Calculated properties

formula & space group & system & expt. & method & remark & result \\
\hline
TiAu2 & I4/mmm & - & volume 16.74 Å³/atom (diffraction) & PET-OMat-S (machine-learned potential) & - & cell volume per atom 17.1 Å³ per atom \\
tungsten molybdenum selenide WMo2Se6 & Cm & - & - & rev-vdW-DF2 & doubtful & electron band mass 0.58 m_0 \\
NiSi2P3(100) surface & Imm2 & 5.2 Å slab & - & WC & - & E_surf 1.09 J/m^2 \\
hafnium titanium nitride Hf3TiN4 & P4/mmm & - & - & DFT (r2SCAN) & - & a-axis length 3.163 Å; lattice parameter c 8.928 Å \\